Computed values

* Ta2Si (I4/mcm), -2.4% biaxial strain in the (110) plane: HSE electronic density of states near the Fermi level (within about 0.2 eV) 0.377 states/eV per atom, strain energy per atom 27.80 meV atom⁻¹, average in-plane stress (tensile positive) -12.22 GPa
* Ca2 I1 N1 (P6$_3$/mmc, #194), P = 1.5 GPa: GGA-PBEsol (remark: without LO-TO splitting) maximum zone-center phonon frequency (no LO-TO splitting) 474 cm^-1
* S4 Sn1 Sr2 (Ama2, #40): GGA-PBEsol ΔE$_f$ -1.45 eV per atom
* Sn2GePb5 (Pm): r²SCAN ΔE$_f$ 0.16 eV per atom
* Ge5 S2 Sn1 Te4 (Cm, #8), uniaxially strained by +1% along [100]: GGA-PBEsol (remark: without LO-TO splitting) maximum zone-center phonon frequency (no LO-TO splitting) 204 cm^-1
* Co1 Ir1 Si4 Ti2 Zr2 (C222, #21): BEEF-vdW electronic density of states near the Fermi level (within about 0.2 eV) 0.721 states/eV per atom, degree of spin polarisation around E$_F$ 1.22 %, largest on-site spin moment 0.868 Bohr magnetons
* WMoRu2 (I4/mmm): vdW-DF-cx electronic density of states near the Fermi level (within about 0.2 eV) 1.024 states/eV per atom, ⟨v$_F$⟩ 5.643 10⁵ m/s
* CaF2-type NiSi$_2$, +3% axial strain along [110] at fixed cross-section: vdW-DF2 softest optical mode frequency at q = 0 (negative if unstable) 214.8 cm^-1
* Al1 Ga3 O8 Zn2 (R-3m, #166), -1.5% biaxial strain parallel to (0001): r²SCAN strain perpendicular to the (0001) plane 0.982 %
* S2 Sc3 Se2 (C2/m, #12), +2% biaxial strain parallel to (001): r²SCAN electronic density of states near the Fermi level (within about 0.2 eV) 0.311 states/eV per atom, strain energy per atom 7.946 meV atom⁻¹, average in-plane stress (tensile positive) 2.861 GPa
* famatinite Cu3SbS4 (I-42m), -2% uniaxial strain along [100]: GGA-PBEsol cell volume per atom 18.9 Å³/atom; vs experiment: unstrained Cu3SbS4 (I-42m): volume 19.55 Å³/atom (diffraction)
* Ge2 Si1 Sn2 (R3m, #160), P = 6 GPa: rev-vdW-DF2 theoretical band gap 0.00 eV